First-principles data

CdCl2 in P-3m1 by PBE0@PBE → theoretical band gap 5.59 eV [measured: CdCl2 (R-3m): band gap = 6.4 eV (single crystal, near-normal-incidence reflectance)]
SnGe7Si2 in R3m, +2.25% biaxial strain in the (0001) plane, other dimensions held by GFN1-xTB (tight binding) → theoretical band gap 0.00 eV